With DFT (r2SCAN), we obtain for AuIn2Ti5 in No. 139 a volume of 18.1 A^3/atom.

Calculations on In3ScY5 in No. 189 with DFT (r2SCAN) yield a volume of 27.6 A^3/atom.

With r2SCAN+U, we obtain for SrPuCl4 in C2/c a volume of 27.5 A^3/atom.

Calculations on Br4F2PuRb2 in No. 12 with r2SCAN+rVV10 yield a volume of 29.6 A^3/atom.

Calculations on BiK3P2S8 in No. 19 with r2SCAN+rVV10 yield a volume of 25.8 A^3/atom.

When F4V (P21/c) is measured, the volume is 12.83 Å³/atom (diffraction). With r2SCAN+U+rVV10, we obtain for F4V in No. 58 a volume of 13.3 A^3/atom.

Calculations on ordered LaAu2Ga0.5Al1.5 in No. 115 with DFT (r2SCAN) yield a volume of 20.8 A^3/atom.

Calculations on Li2CeNpS4 in P2/m with DFT (r2SCAN) yield a volume of 22.2 A^3/atom.

Calculations on Al16Hf6Pd7 in No. 225 with DFT (r2SCAN) yield a volume of 16.1 A^3/atom.

With DFT (r2SCAN), we obtain for La2RuGa in P21/m a volume of 25.7 A^3/atom.

Calculations on Al5Ba3InSr2 in No. 187 with DFT (r2SCAN) yield a volume of 31.9 A^3/atom.

With DFT (r2SCAN), we obtain for Cu2F8Hg in No. 124 a volume of 13.5 A^3/atom.

Calculations on As2C2Ta3Ti in No. 156 with DFT (r2SCAN) yield a volume of 13.9 A^3/atom.

With DFT (r2SCAN), we obtain for Ag2AuIn in No. 216 a volume of 18.4 A^3/atom.

With DFT (r2SCAN), we obtain for CoCr2Mn in No. 216 a volume of 12.5 A^3/atom.

With DFT (r2SCAN), we obtain for Co2SiSr in No. 166 a volume of 19.4 A^3/atom.